Calculations on In3B2As5 in I-4m2 with PET-MAD-S 1.6 (machine-learned potential) yield an elastic constant C44 of 45.30 GPa, a Poisson's ratio (Hill average) of 0.276, a Vickers hardness (empirical estimate) of 6.093 GPa, a longitudinal speed of sound in a polycrystal of 4.803 km/s, a transverse speed of sound in a polycrystal of 2.671 km/s and an elastic Debye temperature of 317.3 K.
Calculations on InGaAl3N5 in Imm2 with PET-OMAD-S (machine-learned potential) yield an energy of formation of -0.97 eV/atom.
With GGA-PBEsol, we obtain for Pd2B in Pnnm (+2% uniaxial strain along [001], other dimensions held) (remark: without LO-TO splitting) a top optical phonon of 569 cm-1.
With HSE, we obtain for KMg4Bi3 in R-3m a density of 4.901 g/cm³, a mean distance to the nearest neighbour of 2.966 Å, a lattice constant a of 4.827 Å, a lattice constant c of 38.45 Å and a mean distance from the Bi site to its first shell of neighbours of 2.985 Å.
Calculations on TiIrRhAl6 in P4mm with WC (remark: doubtful: it includes the strain energy of another functional's geometry) yield an energy of formation of -0.46 eV/atom.
Calculations on FeCo3Pt2 in P2/m with EAM (force field) (remark: without LO-TO splitting) yield a top optical phonon of 279 cm-1.
With WC, we obtain for EuInAlGe2 in P3m1 a net moment of 1.38 μB/atom.
Calculations on In3Ga4SbAs6 in Cm with r²SCAN (remark: without LO-TO splitting) yield a top optical phonon of 253 cm-1.
Calculations on Zr3NiAgCuAl3 in P-6 with PET-OMat-S (machine-learned potential) yield an elastic constant C44 of 82.32 GPa, a Poisson's ratio (Hill average) of 0.319, a longitudinal speed of sound in a polycrystal of 5.352 km/s, a transverse speed of sound in a polycrystal of 2.762 km/s and an elastic Debye temperature of 356.4 K.
With LDA, we obtain for Tl3InH4S4 in P1 a hole mass (harmonic mean over directions) of 1.170 m_e.
Calculations on In3BAsSb3 in Pm with MACE-MPA-0 (machine-learned potential) yield a volume of 29.7 Å³/atom.
When unstrained Sb2Se3 (Pnma) is measured, the volume is 26.92 Å³/atom (diffraction). With r2SCAN+D3(BJ), we obtain for orthorhombic antimony(III) selenide (-1% equibiaxial strain in (010)) a volume of 27.3 Å³/atom.